Q: What does Stillinger-Weber (force field) give for CdZn5S3Se3 (Cm)?
A: The atomic volume is 22 Å³ per atom.

Task: estimate the PET-MAD-S 1.6 (machine-learned potential) result for Zn2SSe (P-4m2).
Answer: atomic volume 21 Å³ per atom

Task: estimate the PET-OMAD-S (machine-learned potential) result for SiC (P63/mmc).
Answer: atomic volume 8 Å³ per atom
As measured, SiC (R3m) has a volume of 10.33 Å³/atom (diffraction).

Q: What does PET-MAD-S 1.6 (machine-learned potential) give for PbZnS2 (I4/mcm)?
A: The atomic volume is 21 Å³ per atom.

Q: What does DFT (PBEsol) give for GaC2N (Pmm2)?
A: The atomic volume is 8 Å³ per atom.

Q: What does DFT-LDA give for B2NP (P3m1)?
A: The atomic volume is 9 Å³ per atom.

Task: estimate the rVV10 result for GeS2 (Ibam) ((001) biaxial strain, ε = +1.2%).
Answer: atomic volume 26 Å³ per atom
As measured, unstrained GeS2 (I-42d) has a volume of 22.88 Å³/atom (diffraction).

Task: estimate the PET-MAD-S 1.6 (machine-learned potential) result for SnPbGeSi3N8 (Pm).
Answer: atomic volume 13 Å³ per atom

Q: What does DFT (PBE) give for GeSi3C3Sn (P3m1)?
A: The atomic volume is 14 Å³ per atom.

Q: What does DFT (PBEsol) give for Pb4HfZrSn2O12 (Amm2) ((100) biaxial strain, ε = +0.5%)?
A: The atomic volume is 14 Å³ per atom.

Q: What does DFT (PBEsol) give for MgHg2ZnS4 (Pmm2)?
A: The atomic volume is 23 Å³ per atom.

Q: What does MACE-MPA-0 (machine-learned potential) give for LaNi2Zn (P63/mmc) ((0001) biaxial strain, ε = +1.2%)?
A: The atomic volume is 17 Å³ per atom.